MgGa(CN2)2F (P-1)
functional: r2SCANh, of the electrons alone, at long wavelengths
Δn: 0.468
RI: 1.781

CsNbO2F2 (Amm2)
functional: r2SCAN, of the electrons alone, at long wavelengths
Δn: 0.314
RI: 1.811

HfZrO4 (Cmmm)
functional: PBE0, of the electrons alone, at long wavelengths
Δn: 0.124
RI: 2.047

Rb2CdSiTe2Se2 (Fmm2)
functional: r2SCANh, of the electrons alone, at long wavelengths
Δn: 0.407
RI: 2.222

KNa3Ba4Mg4Ga4Se16 (I-4)
functional: r2SCAN, of the electrons alone, at long wavelengths
Δn: 0.050
RI: 2.236

GeSi7O16 (P3121)
functional: HSE06, of the electrons alone, at long wavelengths
Δn: 0.008
RI: 1.532

Ti3SnO8 (titanium tin oxide) (Immm)
functional: B3LYP, of the electrons alone, at long wavelengths
Δn: 0.251
RI: 2.362

V2Mo3O14 (vanadium molybdenum oxide) (P2/c)
functional: r2SCAN+U, of the electrons alone, at long wavelengths
Δn: 0.549
RI: 2.281

ZnBe(CN2)2 (I-42d)
functional: r2SCANh, of the electrons alone, at long wavelengths
Δn: 0.606
RI: 1.855

CaFe3Ti4O12 (calcium iron titanium oxide) (Im-3)
functional: HSE06, on the structure from r2SCAN+U, of the electrons alone, at long wavelengths
Δn: 0.000
RI: 2.404

Zn4Ta2O9 (zinc tantalum oxide) (P-3c1)
functional: r2SCANh, of the electrons alone, at long wavelengths
Δn: 0.074
RI: 2.060

monoclinic hafnium oxide
functional: PBE0, of the electrons alone, at long wavelengths
Δn: 0.074
RI: 2.061
measured: HfO2 (monoclinic, P21/c): refractive index = 1.88 (film, at 630 nm, sputtered 120 min, 410 nm thick, spectrophotometry)

CaHgO2 (R-3m)
functional: r2SCANh, of the electrons alone, at long wavelengths
Δn: 0.262
RI: 1.935

CaScB3O7 (Cmm2)
functional: r2SCAN, of the electrons alone, at long wavelengths
Δn: 0.068
RI: 1.860

SrBrF3 (P-6m2)
functional: PBE0, of the electrons alone, at long wavelengths
Δn: 0.184
RI: 1.516

Ga2AlAs3 (gallium aluminum arsenide) (P3m1)
functional: HSEsol, of the electrons alone, at long wavelengths
Δn: 0.016
RI: 3.145

alpha-bismuth tantalate
functional: r2SCANh, of the electrons alone, at long wavelengths
Δn: 0.054
RI: 2.247

CaMn(CO3)2 (P-3)
functional: HSE06, on the structure from r2SCAN+U, of the electrons alone, at long wavelengths
Δn: 0.148
RI: 1.621
measured: CaMn(CO3)2 (kutnahorite, R-3): size of the birefringence = 0.19 (at 589 nm); CaMn(CO3)2 (kutnohorite, R-3): refractive index = 1.727 (at 589 nm, in the basal plane)

Li6Mg3CrGe2O12 (Pm)
functional: HSE06, on the structure from r2SCAN+U, of the electrons alone, at long wavelengths
Δn: 0.039
RI: 1.692

AgSi2P3 (Cmc21)
functional: HSEsol, of the electrons alone, at long wavelengths
Δn: 0.134
RI: 3.325

cubic boron arsenide
functional: HSE06+D3, of the electrons alone, at long wavelengths
Δn: 0.000
RI: 2.970
measured: refractive index = 3.29 (at 657 nm, Fabry-Perot interference)

IrTaO4 (iridium tantalum oxide) (P21212)
functional: r2SCANh, of the electrons alone, at long wavelengths
Δn: 0.329
RI: 2.673

BaWO3F2 (Ama2)
functional: HSE06, of the electrons alone, at long wavelengths
Δn: 0.241
RI: 1.693

GeNbWO5N (Cc)
functional: r2SCANh, of the electrons alone, at long wavelengths
Δn: 0.156
RI: 2.515

Ba2MnTiO6 (barium manganese titanium oxide) (Fm-3m)
functional: HSE06, on the structure from r2SCAN+U, of the electrons alone, at long wavelengths
Δn: 0.000
RI: 2.519

cadmium titanate (CdTiO3) (Pmc21)
functional: r2SCANh, of the electrons alone, at long wavelengths
Δn: 0.030
RI: 2.390

ErReO5 (erbium rhenium oxide) (I-4)
functional: PBE0, of the electrons alone, at long wavelengths
Δn: 0.024
RI: 1.600

Ba8Hf3Zr5O24 (barium hafnium zirconium oxide) (R-3m)
functional: r2SCAN, of the electrons alone, at long wavelengths
Δn: 0.000
RI: 2.105

CaTa3ON5 (P1)
functional: HSE06, of the electrons alone, at long wavelengths
Δn: 0.200
RI: 2.785

CaScAsF2 (P3m1)
functional: r2SCAN, of the electrons alone, at long wavelengths
Δn: 0.571
RI: 2.408

sodium auride (NaAu) (Fm-3m)
functional: HSE06, of the electrons alone, at long wavelengths
Δn: 0.000
RI: 2.778

LaGa2AlN4 (lanthanum gallium aluminum nitride) (P3121)
functional: r2SCAN, of the electrons alone, at long wavelengths
Δn: 0.062
RI: 2.468